Computed values

Experiment gives Fe3Ga (Fm-3m) an ordered moment of 2.5 μB (for Fe). According to r2SCAN+rVV10, D03 Fe3Ga has a DOS within ~0.4 eV of EF of 0.747 states/eV per atom, a spin polarization P close to the Fermi level of -55.51 % and a highest spin moment of any atom of 2.722 Bohr magnetons.

According to HSE06, HfNi6Sn in P4/mmm (remark: doubtful: the average over energy may be far from the value at the Fermi level itself, and can even change the other way) has a DOS within ~0.4 eV of EF of 0.228 states/eV per atom.